We ran PET-OMAD-S (machine-learned potential) on V6W [R-3] and found that its atomic volume is 13.4 Å^3/atom. When ordered InSb0.5As0.5 [P-6m2] (pressurized to 2 GPa) is calculated with r²SCAN, the atomic volume is 25.1 Å^3/atom. We ran HSE06 on Li2CuSbS4 [Pc] and found that its computed minimum direct energy gap is 2.153 eV and its optical transition energy (median) is 6.664 eV. When PbSnZn2Se4 [R3m] is calculated with LDA, the density of states within about 0.2 eV of the Fermi energy is 0.072 states/eV per atom. We ran r²SCAN on Nb2Co2GeSi [Pmc21] and found that its lattice parameter along the a axis is 3.677 Å, its unit cell dimension b is 7.059 Å, its lattice parameter c is 6.263 Å, its volumetric mass density is 8.261 g/cm^3, its mean distance to the closest neighbouring atom is 2.405 Å and its shortest Nb nearest-neighbour distance is 2.627 Å. When PdRh3Ni4As2P2 [Fmm2] is calculated with r²SCAN, the lattice parameter along the a axis is 7.127 Å, the unit cell dimension b is 7.129 Å, the lattice parameter c is 11.98 Å, the volumetric mass density is 9.404 g/cm^3 and the mean distance to the closest neighbouring atom is 2.289 Å. When Hf6Ga2B [P4/mmm] is calculated with MACE-MPA-0 (machine-learned potential), the c44 is 72.71 GPa, the ν_VRH is 0.283, the longitudinal sound velocity v_l (polycrystalline) is 4.181 km/s, the polycrystalline transverse sound velocity is 2.299 km/s and the Debye temperature Θ_D from the average sound velocity is 285.8 K. We ran PBEsol on Pb3ZnS2Se2 [P3m1] and found that its formation energy is -0.39 eV per atom. We ran PBEsol on ScNbO4 [Cmmm] (uniaxial strain ε = +1.6% along [100]) and found that its lattice parameter along the a axis is 6.754 Å, its unit cell dimension b is 6.838 Å, its lattice parameter c is 3.095 Å, its volumetric mass density is 4.691 g/cm^3, its mean distance to the closest neighbouring atom is 2.002 Å and its shortest O nearest-neighbour distance is 1.969 Å. When NiAg5In4 [C2/m] is calculated with r²SCAN, the bulk modulus B is 76 GPa. We ran HSE06 on Y2Co4Si3P [P4mm] (collinear AFM, moments changing sign from one (101) plane to the next) and found that its computed energy gap is 0.00 eV. We ran r²SCAN on NbW2AgAl5 [C2] (+1% (100) biaxial strain) and found that its density of states within about 0.2 eV of the Fermi energy is 0.505 states/eV per atom, its energy difference ΔE with respect to the unstrained lattice is 1.710 meV per atom and its avg. in-plane stress (+ = tension) is 1.730 GPa. When ordered TaW0.5Mo2.5 [I4/mmm] is calculated with r²SCAN, the formation energy is -0.14 eV per atom. When C6H5BrN2 [P-1] (pressurized to 1 GPa) is calculated with HSE06+D3, the maximum first-shell bond length around bromine is 2.069 Å and the volumetric strain is -7.278 %. We ran r²SCAN on TaRuFeIn [F-43m] and found that its longitudinal sound velocity v_l (polycrystalline) is 5.565 km/s, its polycrystalline transverse sound velocity is 3.091 km/s and its Debye temperature Θ_D from the average sound velocity is 415.2 K. We ran HSE06 on Cs4RbAuO2Se [P4/mmm] and found that its volumetric mass density is 4.627 g/cm^3, its mean distance to the closest neighbouring atom is 2.719 Å, its lattice parameter along the a axis is 5.932 Å, its lattice parameter c is 9.435 Å and its average of the 2 shortest interatomic distances from the Au site is 2.003 Å. We ran r²SCAN on VPSe [Immm] (+2.25% biaxial strain in the (001) plane, other dimensions held) and found that its magnetic moment per atom is 0.27 Bohr magnetons per atom. When MnVSe3 [P21/m] (+2.25% (001) biaxial strain) is calculated with LDA, the density of states within about 0.2 eV of the Fermi energy is 0.757 states/eV per atom and the largest local spin magnetic moment μ_spin is 3.353 μB. When ordered GeS0.25Se0.75 [Pm] (uniaxial strain ε = +1% along [010]) is calculated with mBJ, the hole effective mass (harmonic mean over directions) is 1.256 m0. When Cu2CdGeSe2Te2 [Fmm2] is calculated with r²SCAN, the lattice parameter along the a axis is 8.449 Å, the unit cell dimension b is 8.494 Å, the lattice parameter c is 11.52 Å, the volumetric mass density is 5.828 g/cm^3, the mean distance to the closest neighbouring atom is 2.500 Å and the shortest Te nearest-neighbour distance is 2.555 Å. We ran SG4 on RbY2TlSe4 [P-6m2] (-1% (11-20) biaxial strain) and found that its energy difference ΔE with respect to the unstrained lattice is 1.498 meV per atom and its avg. in-plane stress (+ = tension) is -0.799 GPa. We ran HSE12s on TaCoNiGa [P-42m] (remark: doubtful: it includes the strain energy of another functional's geometry) and found that its energy difference ΔE with respect to the F-43m ordered configuration is -443.2 meV per atom. We ran r²SCAN on MoAg [Pmma] and found that its density of states within about 0.2 eV of the Fermi energy is 0.781 states/eV per atom and its mean carrier speed at the Fermi energy is 4.026 10⁵ m/s. When C4N5S3 [P-1] (-1% (100) biaxial strain) is calculated with r²SCAN+D3(BJ), the maximum first-shell bond length around sulfur is 1.726 Å and the perpendicular strain ε_⊥ along the (100) normal is 0.959 %. We ran r²SCAN+D3(BJ) on Tl2Ga2S3Se [R3m] and found that its hole effective mass (harmonic mean over directions) is 0.175 m0. We ran r²SCAN on LiScSn2O6 [R3] (remark: doubtful) and found that its hole effective mass (harmonic mean over directions) is 3.625 m0. We ran LDA on TiRhCoCd [I-4m2] (on the lattice of TiRhCoIn) and found that its density of states within about 0.4 eV of the Fermi energy is 0.518 states/eV per atom. When RuCu3Al8 [C222] (+2.4% biaxial strain in the (010) plane) is calculated with MACE-MPA-0 (machine-learned potential), the energy difference ΔE with respect to the unstrained lattice is 9.920 meV per atom and the avg. in-plane stress (+ = tension) is 4.136 GPa. We ran revTPSS on Na5CuN2 [I4/mmm] (-0.5% uniaxial strain along [001]) and found that its density of states within about 0.2 eV of the Fermi energy is 0.428 states/eV per atom. When A15 Nb is calculated with SCAN+rVV10, the atomic volume is 18.2 Å^3/atom. When Nb (Im-3m) is measured, the volume is 17.98 Å³/atom (diffraction). We ran PET-OMat-S (machine-learned potential) on In2SSe2 [Cc] and found that its wavenumber of the lowest-lying optical phonon at the Brillouin zone centre (negative if imaginary) is 38.25 cm⁻¹. We ran HSE06 on SiC [P3m1] (applied [11-20]–[0001] shear of +2.25%) and found that its computed minimum direct energy gap is 3.827 eV, its optical transition energy (median) is 8.878 eV, its energy difference ΔE with respect to the unstrained lattice is 2.814 meV per atom and its tangential stress is 3.903 GPa. When unstrained SiC (cubic, F-43m) is measured, the smallest direct gap is 6.0 eV (300 K).